How well do first-principles methods describe C5H2F4N2 (P21/c)?

Volume. Calculations give 10.49 Å³/atom with r2SCAN+rVV10. Measurements give 11.61 Å³/atom (296 K, diffraction).